{"compound": "SrNiO3(001) slab", "space_group": "Pnma", "system": "film thickness 10.7 Å", "method": "DFT-r2SCAN", "work function Φ [eV]": 6.13}
{"compound": "thortveitite-type Sc2Ge2O7", "system": "Pb at the Sc position (Pb_Sc), on 1 of 6 sublattice sites", "method": "DFT-r2SCAN", "net μ_spin per cell [μB]": 1, "maximum site-projected spin moment [μB]": 0.198}
{"compound": "Hf2FeCo6", "space_group": "C2/m", "method": "PBEsol+DMFT", "largest local d moment surviving at long times in the paramagnet [μB]": 1.306, "largest instantaneous d-electron local moment [μB]": 2.106, "quasiparticle mass renormalization": 2.086}
{"compound": "monoclinic Ba2MgSi2O7", "system": "Sn at the Si position (Sn_Si), on 1 of 8 sublattice sites", "method": "DFT-HSE06", "calculated largest gap near E_F [eV]": 5.431, "calculated energy separation between the highest filled and lowest empty states [eV]": 5.431, "observed": "Ba2MgSi2O7 (phase not stated): band gap 7.44 eV (approximate, host of Eu-doped phosphor, photoluminescence excitation)"}
{"compound": "SrMg2N2", "space_group": "P4mm", "system": "Cu at the Mg position (Cu_Mg), x_Cu = 12.5%", "method": "DFT-PBEsol", "net μ_spin per cell [μB]": 0.999, "maximum site-projected spin moment [μB]": 0.224}
{"compound": "CsUAuTe3(110) slab", "space_group": "Cmcm", "system": "film thickness 8.4 Å", "method": "DFT (LDA)", "net magnetization [μB per atom]": 0.33}
{"compound": "PbCdS2", "space_group": "Cm", "system": "Bi at the Pb position (Bi_Pb) (site 2 of 3), x_Bi = 16.7%", "method": "DFT-r2SCAN", "calculated largest gap near E_F [eV]": 1.184, "calculated energy separation between the highest filled and lowest empty states [eV]": 0.000}
{"compound": "MgCu2(10-10) slab", "space_group": "P63/mmc", "system": "film thickness 8.5 Å", "method": "HISS", "calculated bandgap [eV]": 0.00, "observed": "bulk MgCu2 (Fd-3m): band gap 0 eV (a metal, no gap)"}
{"compound": "BaCuGe3(100) slab", "space_group": "I4mm", "system": "film thickness 4.5 Å", "method": "HSE12s+SOC", "DOS within ~0.2 eV of E_F [states/eV per atom]": 0.543}
{"compound": "Pd5AuIn6", "space_group": "P2/m", "method": "DFT (LDA)", "DOS within ~0.4 eV of E_F [states/eV per atom]": 0.344}
{"compound": "TaMo2W6", "space_group": "Imm2", "method": "DFT-PBEsol", "formation energy per atom [eV/atom]": -0.06}
{"compound": "Mo3S5Te", "system": "I at the S position (I_S) (site 3 of 5) in a sheet, on 1 of 15 sublattice sites", "method": "DFT-r2SCAN", "remark": "doubtful", "ionization energy [eV]": 4.23}
{"compound": "Al2Co2Ni2CuAg", "space_group": "Cmmm", "method": "optB88-vdW", "DOS within ~0.4 eV of E_F [states/eV per atom]": 0.872, "spin polarization around the Fermi energy [%]": -42.38, "maximum site-projected spin moment [μB]": 0.782}
{"compound": "PbSn2Te3", "space_group": "Immm", "system": "(100) surface, 9.0 Å film", "method": "DFT-HSE06", "remark": "doubtful: it includes the strain energy of another functional's geometry", "surface energy [J m-2]": 0.20}
{"compound": "ordered Mg0.4Cd0.4Hg0.2Te(100) slab", "space_group": "Imm2", "system": "film thickness 6.9 Å", "method": "DFT-r2SCAN", "ionization energy [eV]": 5.62}
{"compound": "Ti3Pd2Al2", "space_group": "R-3m", "system": "neutral antisite Al on the Ti sublattice (Al_Ti) (next to 6 Al, 4 Pd and 4 Ti), 28-atom supercell, elemental reference states", "method": "r2SCAN+D3(BJ)-ATM", "remark": "doubtful: it includes the strain energy of another functional's geometry", "defect formation enthalpy ΔH_f [eV]": -0.14}
{"compound": "V5Al4", "space_group": "I4/mmm", "method": "PET-OMat-S (machine-learned potential)", "arithmetic mean of the Voigt and Reuss shear moduli [GPa]": 58.56, "E_VRH [GPa]": 153.4, "single-crystal elastic constant C11 [GPa]": 197.9, "single-crystal elastic constant C12 [GPa]": 90.85, "single-crystal elastic constant C13 [GPa]": 118.0, "single-crystal elastic constant C33 [GPa]": 160.2}
{"compound": "Y2ZrO5", "space_group": "C2/c", "system": "neutral Y monovacancy (V_Y), 32-atom supercell, elemental reference states", "method": "DFT-PBEsol", "defect formation enthalpy ΔH_f [eV]": 13.20}
{"compound": "RbCrS2O8", "space_group": "P-3", "system": "Se at the S position (Se_S), on 1 of 6 sublattice sites", "method": "DFT-PBEsol", "net μ_spin per cell [μB]": 9, "maximum site-projected spin moment [μB]": 2.479}
{"compound": "LaRhAgGa2(100) slab", "space_group": "P4/nmm", "system": "film thickness 4.3 Å", "method": "DFT-HSE06", "work function Φ [eV]": 3.73}
{"compound": "Ga2AlN2P(100) slab", "space_group": "Imm2", "system": "film thickness 5.1 Å", "method": "DFT-HSE06", "average nearest-neighbor distance ⟨d_NN⟩ [Å]": 1.929, "film thickness t from the outermost nuclear positions [Å]": 4.247, "shortest interatomic distance [Å]": 1.796}
{"compound": "A15 V3Pd", "system": "Rh at the Pd position (Rh_Pd), on 1 of 8 sublattice sites", "method": "BEEF-vdW", "DOS within ~0.4 eV of E_F [states/eV per atom]": 1.347}
{"compound": "LaPbSbO6(11-20) slab", "space_group": "P312", "system": "film thickness 5.5 Å", "method": "DFT-r2SCAN", "E_vac − E_CBM [eV]": 5.10}
{"compound": "TiNb2Mo6(010) slab", "space_group": "P-1", "system": "film thickness 13.3 Å", "method": "DFT-HSE06", "remark": "doubtful: it includes the strain energy of another functional's geometry", "surface energy [J m-2]": 2.91}
{"compound": "MoBiF6(10-10) slab", "space_group": "R-3", "system": "film thickness 4.9 Å", "method": "WC", "E_vac − E_CBM [eV]": 3.84}
{"compound": "NiAuZn3", "space_group": "P21/m", "method": "DFT-PBEsol", "Debye temperature (elastic) [K]": 250.5}
{"compound": "IrInO4(001) slab", "space_group": "P21/c", "system": "film thickness 10.5 Å", "method": "DFT-PBEsol", "remark": "doubtful: the smearing may have much effect on the result", "work function Φ [eV]": 5.69}
{"compound": "Ba2Nb5O9", "space_group": "P4/mmm", "system": "Sb at the Nb position (Sb_Nb) (5-fold site), on 1 of 10 sublattice sites", "method": "DFT-r2SCAN", "a [Å]": 4.219, "cell parameter along the c axis [Å]": 12.47, "mean distance between the dopant and its 5 nearest neighbours [Å]": 2.294, "ΔV_atom/V_atom [%]": 3.759}
{"compound": "SrCuCo2F8", "space_group": "Cmmm", "method": "DFT-r2SCAN", "remark": "doubtful", "electron band mass [m_e]": 4.24}
{"compound": "Ta3AlB8", "space_group": "P6/mmm", "system": "neutral antisite Ta on the Al sublattice (Ta_Al), 48-atom supercell, elemental reference states", "method": "DFT-HSE06", "remark": "doubtful: it includes the strain energy of another functional's geometry", "defect formation enthalpy ΔH_f [eV]": -1.64}
{"compound": "Cd3SnS4", "space_group": "P4/mmm", "system": "P at the S position (P_S) (next to 5 Cd and 1 Sn), on 1 of 16 sublattice sites", "method": "DFT (LDA)", "remark": "doubtful", "DOS within ~0.4 eV of E_F [states/eV per atom]": 0.171}
{"compound": "La2Zr2O7", "space_group": "Fd-3m", "system": "P substituting for O (next to 4 La), 1 in 28", "method": "optB88-vdW", "calculated largest gap near E_F [eV]": 2.708, "calculated energy separation between the highest filled and lowest empty states [eV]": 0.303}